{"formula": "Pb2HfTiO6", "sg": "P4/mmm", "case": "under 15 GPa", "xc": "PBEsol", "calculated minimum direct energy gap [eV]": 1.542}
{"formula": "Cu2GaBS4", "sg": "I-4", "xc": "PBEsol", "electron effective mass [m_0]": 0.27}
{"formula": "KNaGe7", "sg": "P3m1", "xc": "r²SCAN+SOC", "calculated bandgap [eV]": 0.00}
{"formula": "TaNb2AsO10", "sg": "P4mm", "xc": "SevenNet-l3i5 (machine-learned potential)", "V/N [Å³/atom]": 18.1}
{"formula": "monoclinic gallia", "experimental value": "smallest direct gap = 4.9 eV (β, ARPES)", "xc": "LDA", "calculated minimum direct energy gap [eV]": 1.897}
{"formula": "orthorhombic molybdenum digermanide", "case": "uniaxial strain ∥ [100]: +3.6%", "experimental value": "unstrained MoGe2 (Pnma): volume = 15.65 Å³/atom (diffraction)", "xc": "PBEsol", "V/N [Å³/atom]": 15.8}
{"formula": "lanthanum orthoferrite (LaFeO3)", "sg": "P3m1", "xc": "HSE06", "calculated bandgap [eV]": 2.45}
{"formula": "ZrNb2Mo3Co7", "sg": "R3m", "xc": "r2SCAN", "calculated bandgap [eV]": 0.00}